Task: estimate the PBEsol result for C2NbMo3 (space group P-3m1).
Answer: density of states within about 0.4 eV of the Fermi level 0.447 states/eV per atom, shear modulus (Hill average) 153.9 GPa, Young's modulus (Hill average) 389.1 GPa, elastic constant C11 507.9 GPa, elastic constant C12 131.4 GPa and elastic constant C13 178.4 GPa

Task: estimate the HSE06 result for Zn4HgCdSe2Te4 (space group C2).
Answer: mean distance from Hg to its 4 nearest neighbours 2.748 Å and mean distance from Cd to its 4 nearest neighbours 2.736 Å

Q: What does r2SCAN give for LaSrN4 (space group C2)?
A: The resistivity at 300 K is 22.0 μΩ cm.

Q: What does r2SCAN give for In2Al3N5 (space group R3m) (-1% biaxial strain in the (0001) plane)?
A: The lowest optical phonon at the zone centre (negative if imaginary) is 62.53 cm⁻¹, the mean electronic relative permittivity is 5.379 and the long-wavelength refractive index (mean over directions) is 2.319.

Q: What does HSE06 give for AgVZr (space group P4/nmm) (under 7.5 GPa pressure)?
A: The calculated band gap is 0.00 eV.

Experimentally, In0.75Ga0.25P (P63mc) has a band gap of 1.6 eV (nanostructure, 10 K, photoluminescence assigned to band-to-band emission).
Task: estimate the r2SCAN+D3(BJ) result for In3GaP4 (space group P-4m2) (on the lattice of In3GaAs4).
Answer: calculated band gap 0.53 eV

Task: estimate the AM05 result for ordered Zn0.5Cd0.5S (space group P-4m2).
Answer: energy of mixing from ZnS and CdS in the F-43m structure 16.53 meV/atom

Task: estimate the evGW0@PBEsol result for CaGeO3 perovskite (space group Pnma).
Answer: calculated smallest direct gap 4.437 eV

Q: What does PBEsol give for ordered Ba0.5Ca0.5ZnCd (space group P-3m1)?
A: The calculated band gap is 0.00 eV.

Q: What does optPBE-vdW give for ZrPt2Ni (space group P4/mmm)?
A: The elastic constant C13 is 153.7 GPa, the elastic constant C33 is 293.1 GPa, the elastic constant C44 is 102.6 GPa, the Poisson's ratio (Hill average) is 0.307, the longitudinal speed of sound in a polycrystal is 4.709 km/s and the transverse speed of sound in a polycrystal is 2.485 km/s.

When unstrained CeO2 (Fm-3m) is measured, the thermal conductivity is 12 W/(m K) (ceramic, 300 K).
Task: estimate the r2SCAN result for ceria (CeO2) (+1.6% [110] uniaxial strain).
Answer: lowest optical phonon at the zone centre (negative if imaginary) 260.7 cm⁻¹, mean lattice thermal conductivity at 300 K 12.97 W/(m K) and mean lattice thermal conductivity at 300 K with a single isotope of each element 12.98 W/(m K)

Q: What does HISS give for Zr2CN (space group Pmmn) (constrained to the Nb2CN lattice)?
A: The density of states within about 0.2 eV of the Fermi level is 0.140 states/eV per atom.